First-principles data

Formula  Space group  Case  Method  Remark  Result  observed
Ni2MgO3 (010)  Immm  -  r2SCAN+U  -  E_surf 1.13 J/m²  -
CuAu-ordered In0.5Ga0.5P  -  Cr-on-In substitution  r2SCAN, against HSE06's band edges  -  donor ionisation energy (E_C − E_D) 1.37 eV; acceptor energy level E_A measured from the top of the valence band 1.04 eV; depth of the defect's deepest level from the nearer band edge 0.71 eV  -
Co4Nb2P3 (21-31)  P-62m  -  r2SCAN  -  r²SCAN ΔE_ads(H) -0.90 eV; *CH3 adsorption energy ΔE from r2SCAN -0.36 eV; r2SCAN adsorption energy of H relative to that of CH3 -0.54 eV  -
Ti5Al2C3  R-3m  (0001) surface  RPBE  -  adsorption energy of atomic hydrogen at the GGA-RPBE level -1.271 eV  -
Ga4NbO8  C2/m  -  r2SCAN  with most of the surface rearranged  particle elongation (Gibbs–Wulff construction) 1; flatness of the Wulff construction 1.245; relative area of the most exposed facet family in the Wulff construction 27 %; weighted surface energy γ̄ (Wulff shape) 0.98 J/m²; E_f of a 5 nm nanoparticle -2.133 eV per atom; Wadell sphericity of the Wulff polyhedron 0.90  -
α-strontium cyanamide  -  -  r2SCAN+rVV10  -  average volume per atom 16.4 Å³/atom  SrCN2 (R-3m): volume 17.12 Å³/atom (293 K, diffraction)
In4CdAs4S  R3m  -  HSE06  -  computed minimum direct band gap 0.42 eV; computed E_g (with SOC) 0.29 eV  -
wolframite-type manganese molybdate  P2/c  -  r2SCAN+U+rVV10, without spin-orbit coupling, averaged at 300 K, over all directions  -  average hole effective mass 4.48 mₑ  -
Be2SrAs2  I4/mmm  -  r2SCAN+rVV10  -  average volume per atom 18.3 Å³/atom  -
Na2KSb (110)  Fm-3m  -  r2SCAN+rVV10  -  E_surf 0.49 J/m²  -
Pd2Nb5  I4/mmm  -  a learned potential, on slabs that it relaxed and DFT didn't  -  average surface energy of the equilibrium crystal shape from slabs relaxed with a machine-learned potential rather than DFT 2.50 J/m²; relative area of the predominant {hkl} family on the equilibrium crystal shape (ECS), from MLIP-optimized slabs without DFT reoptimization 24.4 %; equilibrium morphology flatness from MLFF-optimised slabs without DFT re-optimisation 1.17; elongation of the Wulff construction from slabs optimized with a machine learning interatomic potential but not with DFT 1; Wulff shape sphericity (MLIP-relaxed slabs, no DFT relaxation) 0.96  -
NiGeB2O6  R-3  -  r2SCAN  -  average volume per atom 8.6 Å³/atom  -
MnY2Si2 (001)  C2/m  -  r2SCAN  -  E_surf 1.31 J/m²  -
cubic NbCaO3 (100)  -  -  r2SCAN+rVV10  -  E_surf 1.26 J/m²  -
Pt2CuSn  I4/mmm  -  LDA  -  shear modulus G 61 GPa; Young's modulus 168 GPa  -
CuZn2GaTe4  I-42m  -  r2SCAN  -  magnetic moment per atom 0.00 μ_B/atom  -
In3ScS6  Pm  -  r2SCAN+rVV10  -  bulk modulus B 40 GPa  -
CrHg7Cs8H8F48 (010)  Cm  -  r2SCAN  -  E_surf 0.16 J/m²  -
Ti2ZrS (110)  P4_2/n  -  r2SCAN  -  E_surf 1.60 J/m²  -
scheelite strontium tungstate  -  -  r2SCAN  -  barrier height E_hop for site-to-site electron hopping 0.36 eV  -
Bi2Ba3Se6  C2/m  -  r2SCAN  -  formation enthalpy -1.48 eV per atom  -
CdIn2Br4  Pbam  (110) surface  r2SCAN  -  E_surf 0.10 J/m²  -
AlCd2AgS4  I-42m  -  DD-r2SCANH with spin-orbit coupling  -  computed bandgap 3.00 eV  -
V6CN2 (0001)  P-31m  slab: large  RPBE  -  adsorption energy of atomic hydrogen at the GGA-RPBE level -0.84 eV  -